## YAB (YAl3B4O12) (space group R32), at 16 GPa
HLE17 results
calculated band gap: 6.44 eV
experiment: YAl3B4O12 (R32) at ambient pressure: optical gap 7.29 eV (vacuum-ultraviolet transmission cutoff)

## SrCF (space group C2/m), -1.5% biaxial strain in the (001) plane
SCAN+rVV10 results
calculated band gap: 4.00 eV

## FeTi2Si2 (iron titanium silicide) (space group P4/mbm), +1.5% equibiaxial strain in (100)
r2SCAN results
calculated band gap: 0.00 eV

## ScMg2SbO6 (space group R3)
HSE06 results
calculated band gap: 5.72 eV

## AlB2-type MnB2, +1.12% [1-100]/[0001] shear strain
PBEsol results
calculated band gap: 0.00 eV
experiment: unstrained MnB2 (P6/mmm): band gap 0 eV (a metal, no gap)

## SrBiFeNbO6 (space group R3), -2.25% biaxial strain in the (0001) plane, other dimensions held
PBE0-1/3 results
calculated band gap: 3.58 eV

## intermetallic CdPtPd2 (space group P4/mmm)
LDA results
calculated band gap: 0.00 eV

## Na2FeH4 (sodium iron hydride) (space group Fmmm), 120° spin spiral
SOGGA results
calculated band gap: 0.00 eV

## C22H12S4 (space group P-1), at 2 GPa
HSE06+D3 results
calculated band gap: 2.17 eV

## BiAs2ScSe2Te4 (space group Pm)
r2SCAN+rVV10 results
calculated band gap: 0.52 eV

## In3AsSb2 (space group P-3m1), P3m1-ordered, unlike-pair fraction 17%
LDA results
remark: doubtful: a label or description may not fit the structure that was computed
calculated band gap: 0.00 eV

## SnPbAs2 (tin lead arsenide) (space group R3m)
HSE12 results
calculated band gap: 0.00 eV

## Zn2PbSrO2S2 (space group P3m1), +1.2% axial strain in the [11-20] direction
HSE06 results
calculated band gap: 3.30 eV

## Si5Se6 (space group C2/m)
PBEsol results
calculated band gap: 0.00 eV

## InAlGa4Sc2O12 (space group C2), -1% axial strain in the [100] direction
PBEsol results
calculated band gap: 2.72 eV

## ScGaN2 (scandium gallium nitride) (space group P3m1)
GW (G0W0 from PBE) results
calculated band gap: 3.10 eV

## Al4CO4 (space group Cmc21), +1% equibiaxial strain in (001)
HSE06 results
calculated band gap: 5.19 eV

## Ba6Ni5O15 (space group R32)
HSEsol results
calculated band gap: 2.40 eV

## LiCdInSe3 (lithium cadmium indium selenide) (space group Cm), ε_biax = +3% in the (010) plane, all other strains zero
HSE06 results
calculated band gap: 1.85 eV

## rocksalt VN, at 12 GPa
HSE06 results
calculated band gap: 0.00 eV
experiment: VN (NaCl type, Fm-3m) at ambient pressure: band gap 0 eV (a metal, no gap)

## PbSnCa2AsP (space group P4mm), ε_biax = +3% in the (001) plane, all other strains zero
HISS results
calculated band gap: 0.00 eV

## ZnBr3 (space group C2), on the lattice of CdBr3
RS-DDH results
calculated band gap: 4.53 eV

## C22H15F2O6P (space group P1)
HSE06+D3(BJ) results
calculated band gap: 4.60 eV

## Li4OBr2 (space group I4/mmm)
AM05 results
calculated band gap: 4.57 eV